Computed values

We ran r2SCAN+D3(BJ) on Li2Zn3Al intermetallic (R-3m) and found that its mean atomic volume is 15 Å^3/atom.
We ran r2SCAN+rVV10+SOC on the zirconium nickel silicide ZrNiSi (P-62m) and found that its mean atomic volume is 15 Å^3/atom.
When Ta5Ru intermetallic (Cmmm) (+3% [100] uniaxial strain) is calculated with HISS, the calculated Eg is 0.0 eV.
We ran HSE06 hybrid DFT on TaNb2Mn intermetallic (Immm) (remark: without LO-TO splitting) and found that its maximum zone-center phonon frequency (no LO-TO splitting) is 282 cm^-1.
When rhombohedral perovskite AlLaO3 (under biaxial strain of +2.4% in the (10-10) plane, other dimensions fixed) is calculated with B3LYP, the calculated Eg is 5.8 eV. Measurements on unstrained AlLaO3 (rhombohedral perovskite, R-3c) find a band gap of 5.5 eV (single crystal, 300 K, VUV optical absorption).
When Bi3SbS4Br4 (P1) (+1.2% biaxial strain in the (100) plane) is calculated with r2SCAN+D3(BJ), the mean atomic volume is 28 Å^3/atom.
We ran DFT (PBEsol) on the potassium cadmium tin sulfide K2CdSnS4 (C2) (-0.8% [010] uniaxial strain) and found that its strain energy Es is 0.044 meV atom⁻¹ and its σ (uniaxial, tension positive) is -0.063 GPa.
We ran PET-OMat-S (machine-learned potential) on the titanium cobalt germanide TiCoGe (P-62m) (-2.4% [11-20] uniaxial strain) (remark: without LO-TO splitting) and found that its maximum zone-center phonon frequency (no LO-TO splitting) is 312 cm^-1.
We ran MACE-MPA-0+D3(BJ) (machine-learned potential) on the indium gallium sulfide InGaS3 (Cmc21) (-2% [100] uniaxial strain) (remark: without LO-TO splitting) and found that its maximum zone-center phonon frequency (no LO-TO splitting) is 372 cm^-1.
We ran r2SCAN+D3(BJ) on tungstenite (WS2) (P63/mmc) (remark: without LO-TO splitting) and found that its maximum zone-center phonon frequency (no LO-TO splitting) is 444 cm^-1. In the lab, it shows a highest zone-centre phonon of 438 cm⁻¹ (at 300 K, by infrared reflectance, on a pressed pellet).
We ran MACE-MPA-0 (machine-learned potential) on the yttrium silver gallium silicide Y2Ag4GaSi3 (Amm2) and found that its ΔHf is -0.4 eV/atom.
When Ga3InAs2Sb2 (R3m) (+1.5% (11-20) biaxial strain) is calculated with DFT (PBEsol), the calculated Eg is 0.0 eV.
When WNb intermetallic (Fd-3m) is calculated with MS0, the mean atomic volume is 16 Å^3/atom.
When W2Ta intermetallic (Cmcm) is calculated with DFT (PBEsol), the mean density of states in a window of roughly ±0.2 eV centred on EF is 0.403 states/eV per atom.
We ran DFT-LDA on NiAs2 (C2/c) and found that its shear modulus (VRH average) is 53.67 GPa, its E_Hill is 136.2 GPa, its Poisson's ratio (Voigt–Reuss–Hill average) is 0.269, its polycrystalline P-wave velocity is 4.955 km/s and its transverse wave speed cT in a polycrystalline solid is 2.785 km/s.
When the calcium nickel oxide Ca3Ni2O5 (Immm) is calculated with PET-OMat-S (machine-learned potential), the mean atomic volume is 12 Å^3/atom.